Computed values

DFT (PBEsol) run on Cr4FeCoAl6 [Amm2, No. 38] (remark: not the ground state) finished: net magnetic moment μ = 0.9 μB/atom
SOGGA run on HfFeIr2Co2Al2 [P-4m2, No. 115] finished: net magnetic moment μ = 0.7 μB/atom
PBEsol+SOC run on SrFe2Se6 [P-31m], at 1 GPa (remark: doubtful: the cells may differ in a second way, such as a distortion that only some of them made, so their differences needn't come from the stated change) finished: net magnetic moment μ = 0.3 μB/atom
WC run on Cr3Rh13 [Amm2, No. 38], pressure: 16 GPa finished: net magnetic moment μ = 0.2 μB/atom
r2SCAN meta-GGA run on Co2Pd3Pt3 [Fmmm, No. 69] (remark: not the ground state) finished: net magnetic moment μ = 0.0 μB/atom
vdW-DF-cx run on WCo5 [Cmmm] finished: net magnetic moment μ = 0.7 μB/atom
r2SCAN meta-GGA run on MnCoB2 [Pmc21, No. 26], pressure: 2 GPa finished: net magnetic moment μ = 0.6 μB/atom; vs measured: Co0.5Mn0.5B (alloy, Pnma) at ambient pressure: saturation moment per atom 0.4245 μB (VSM)
rev-vdW-DF2 run on Mo2VS4Se2 [P3m1, No. 156] finished: net magnetic moment μ = 0.1 μB/atom
r2SCAN meta-GGA run on NpP [P-6m2] finished: net magnetic moment μ = 2.0 μB/atom
HSE12s run on MnPdP [P-62m], spins 120° order finished: net magnetic moment μ = 0.0 μB/atom
HISS run on Fe7Ni2 [P-3m1, No. 164], +2.4% (0001) biaxial strain (remark: doubtful: the cells may be in different spin or electronic states, so their differences needn't come from the stated change) finished: net magnetic moment μ = 2.5 μB/atom
HSE06 hybrid DFT run on Mn4N [Pm-3m, No. 221], uniaxial strain ε = +0.8% along [111] finished: net magnetic moment μ = 3.1 μB/atom; vs measured: unstrained Mn4N (Pm-3m): saturation moment per atom 0.194 μB
PBEsol+U run on KNaMnCl6 [C2], spins up-up-down finished: net magnetic moment μ = 0.1 μB/atom
PBEsol+SOC run on MgV2O5 [Cmcm], +3.38% shear strain between [001] and [100] finished: net magnetic moment μ = 0.2 μB/atom
optPBE-vdW run on Mn2AlB2 MAB phase [Cmmm], +1.2% biaxial strain in the (100) plane finished: net magnetic moment μ = 0.2 μB/atom
HSE12s run on TiNiO3 [R3c, No. 161] (remark: not the ground state) finished: net magnetic moment μ = 0.4 μB/atom; vs measured: TiNiO3 (R-3): saturation moment per atom 0.446 μB (in a saturating field, 1.5 K, pulsed-field magnetisation)